Calculated properties

At the r²SCAN level, Rb$_3$AsSe$_4$ (R3c) shows a calculated band gap E$_g$ of 1.63 eV.

At the HSE06 level, K3VO4 (I-42m) shows a calculated band gap E$_g$ of 5.46 eV.

At the r²SCAN level, Pd2HgTl (Fm-3m) shows a calculated band gap E$_g$ of 0.00 eV.

According to HSE06, BaAl$_2$Te$_4$ (P4/nbm) has a calculated band gap E$_g$ of 2.26 eV.

At the HSE06 level, NbOIBr (C2) shows a calculated band gap E$_g$ of 1.63 eV.

At the HSE06 level, H$_2$Si$_2$O$_3$ (P6mm) shows a calculated band gap E$_g$ of 7.96 eV.

According to r²SCAN, AlVO$_4$ (Cmcm) has a calculated band gap E$_g$ of 3.54 eV.

According to HSE06, CaSnGe$_4$Te$_6$ (Cm) has a calculated band gap E$_g$ of 0.91 eV.

According to HSE06, BaUO2F4 (C2/m) has a calculated band gap E$_g$ of 4.88 eV.

According to GW (G0W0 from r2SCAN), KAlSe$_2$ (I4/mcm) has a calculated band gap E$_g$ of 4.79 eV.

According to HSE06, CuBSeS (I2$_1$2$_1$2$_1$) has a calculated band gap E$_g$ of 2.58 eV.

At the r2SCAN+rVV10 level, Cs$_2$GeBr$_6$ (Fm$\bar{3}$m) shows a calculated band gap E$_g$ of 1.05 eV.

At the r2SCAN+rVV10 level, BaRuSb$_3$ (I4mm) shows a calculated band gap E$_g$ of 0.00 eV.

According to r²SCAN, Li4Ti11B6O12 (P321) has a calculated band gap E$_g$ of 0.00 eV.

At the HSE06 level, Pb$_2$(C$_2$O$_4$)Cl$_2$ (C2/m) shows a calculated band gap E$_g$ of 4.29 eV.

According to r²SCAN, alpha-MoO$_3$ (Pnma) has a calculated band gap E$_g$ of 2.36 eV. When it is measured, the band gap is 3.03 eV (orthorhombic, powder, UV-vis diffuse reflectance).

At the r²SCAN level, CsSnIBr2 (Pmc21) shows a calculated band gap E$_g$ of 1.01 eV. As measured, CsSnIBr2 (alloy, Pm-3m) has a band gap of 1.65 eV (optical absorption onset).

According to GW (G0W0 from r2SCAN), SrCaAs$_2$ (P$\bar{6}$2m) (start: r²SCAN) has a calculated band gap E$_g$ of 1.04 eV.

At the HSE06 level, LaOCl (R$\bar{3}$m) shows a calculated band gap E$_g$ of 5.50 eV.

At the r2SCAN+rVV10 level, BiAsO3 (Cc) shows a calculated band gap E$_g$ of 3.42 eV.

At the r²SCAN level, alpha-B (R-3m) shows a calculated band gap E$_g$ of 1.61 eV. In the lab, B (phase not stated) shows a band gap of 1.55 eV (298 K).

At the r²SCAN level, Ta2GaC MAX phase (P63/mmc) shows a calculated band gap E$_g$ of 0.00 eV.

At the GW (G0W0 from r2SCAN) level, Ca$_2$BeAs$_2$ (Ibam) shows a calculated band gap E$_g$ of 1.75 eV.

According to HSE06, Sr2ScPO2 (I4/mmm) has a calculated band gap E$_g$ of 0.19 eV.